Computed values

1. wurtzite ZnS (P63mc), +1.6% uniaxial strain along [11-20]: HSE06@PBE calculated E_g (direct) 3.403 eV; vs observed: unstrained ZnS (2H, P63mc): band gap 3.91 eV (2 K, gap at Gamma)
2. WAlN2 (P3m1): GGA-PBE density of electronic states g(E) within roughly 0.2 eV on either side of the Fermi level 0.683 states/eV per atom, mean Fermi speed 2.369 10⁵ m/s, intraband plasma frequency ω_p (isotropic average) 3.357 eV, in-plane Drude plasma frequency 3.133 eV, Drude ħω_p (c-axis component) 3.763 eV, directionally averaged resistivity–mean free path product 12.00 10⁻¹⁶ Ω m²
3. Ge2SnSe2Te (I4/mmm): LDA density 6.202 g/cm³, mean distance to the closest neighbouring atom 2.748 Å, lattice parameter a 4.127 Å, cell length c 17.28 Å, average of the 6 shortest interatomic distances from the Ge site 2.893 Å
4. TiNb2N3 (C2/m): GGA-PBEsol B_0 323 GPa
5. NbW3S8 (Cm), -3% uniaxial strain along [010], other dimensions held: rev-vdW-DF2 density of electronic states g(E) within roughly 0.4 eV on either side of the Fermi level 0.328 states/eV per atom, strain-induced change in total energy 12.80 meV/atom, axial stress under uniaxial loading (tensile positive) -7.607 GPa
6. titania(B), +3% biaxial strain in the (001) plane, other dimensions held: PET-OMat-S (machine-learned potential) strain-induced change in total energy 27.12 meV/atom, mean biaxial stress (tension positive) 10.83 GPa
7. SiS2-type beryllium chloride: r²SCAN+D3(BJ) (remark: doubtful) lattice parameter a 5.144 Å; vs observed: a = 5.285, b = 9.807, c = 5.227 Å (diffraction, on the paper's own axes)
8. Li2NbOsS6 (R3): RPBE density of electronic states g(E) within roughly 0.2 eV on either side of the Fermi level 0.647 states/eV per atom
9. SnSe, sheet, +2.25% biaxial strain in its plane: HSEsol calculated band gap 1.52 eV
10. WMoTe4, sheet, +6% uniaxial strain along a shortest lattice vector, other dimensions held: PW91 calculated E_g (direct) 0.818 eV
11. Zn2SnGeO6 (R3), +3% biaxial strain in the (0001) plane, other dimensions held: r²SCAN strain-induced change in total energy 29.17 meV/atom, mean biaxial stress (tension positive) 14.12 GPa
12. Ca2ZrRuO6 (P4/mmm): SevenNet-0 (machine-learned potential) formation energy -2.37 eV/atom
13. PtNi7Si4 (P-3m1), at 5 GPa: GGA-PBEsol density of electronic states g(E) within roughly 0.4 eV on either side of the Fermi level 0.487 states/eV per atom
14. CoNi3Si8 (Pmmm), -1% biaxial strain in the (001) plane: r²SCAN density of electronic states g(E) within roughly 0.4 eV on either side of the Fermi level 0.143 states/eV per atom, strain-induced change in total energy 2.867 meV/atom, mean biaxial stress (tension positive) -3.784 GPa
15. indium bismuthide (InBi) (P4/nmm): WC density of electronic states g(E) within roughly 0.2 eV on either side of the Fermi level 0.284 states/eV per atom, G_Hill 16.69 GPa, E_Hill 43.94 GPa, stiffness matrix element C11 61.69 GPa, stiffness matrix element C12 41.72 GPa, stiffness matrix element C13 31.40 GPa
16. NbTiV2Si4 (Pmmm), +1% biaxial strain in the (010) plane: GGA-PBE density of electronic states g(E) within roughly 0.2 eV on either side of the Fermi level 0.697 states/eV per atom
17. Ti2HfCN2 (P3m1): GGA-PBE density of electronic states g(E) within roughly 0.2 eV on either side of the Fermi level 0.367 states/eV per atom, intraband plasma frequency ω_p (isotropic average) 5.625 eV, in-plane Drude plasma frequency 5.842 eV, Drude ħω_p (c-axis component) 5.165 eV, directionally averaged resistivity–mean free path product 9.608 10⁻¹⁶ Ω m², in-plane ρλ product 8.805 10⁻¹⁶ Ω m²
18. Ba3In2O6 (I4/mmm), +2.4% uniaxial strain along [001]: HSE calculated E_g (direct) 2.966 eV
19. TiCrN (P3m1): GGA-PBE mean Fermi speed 3.489 10⁵ m/s
20. SbIn2Bi3 (P-6m2): PET-OMAD-S (machine-learned potential) (remark: without LO-TO splitting) top zone-centre optical mode 104 1/cm
21. HfZrS3Se (P3m1), +2.4% biaxial strain in the (0001) plane: PBE+D3(BJ) atomic volume 23.2 Å3/atom
22. rock salt zinc telluride (Fm-3m): GGA-PBEsol density of electronic states g(E) within roughly 0.2 eV on either side of the Fermi level 0.488 states/eV per atom, mean Fermi speed 6.764 10⁵ m/s, G_Hill 25.99 GPa, E_Hill 68.77 GPa, stiffness matrix element C11 118.5 GPa, stiffness matrix element C12 37.93 GPa; vs observed: ZnTe (F-43m): shear modulus 23.4 GPa, Young's modulus 61.1 GPa
23. MgBe2P2 (P-3m1): r²SCAN density 2.427 g/cm³, mean distance to the closest neighbouring atom 2.300 Å, lattice parameter a 3.644 Å, cell length c 6.204 Å, average of the 4 shortest interatomic distances from the P site 2.211 Å; vs observed: a = 3.65, c = 6.222 Å (Guinier X-ray powder diffraction)
24. WMoS2Se2 (P-6m2), -0.5% biaxial strain in the (0001) plane: PET-OMAD-S+D3(BJ) (machine-learned potential) atomic volume 17.3 Å3/atom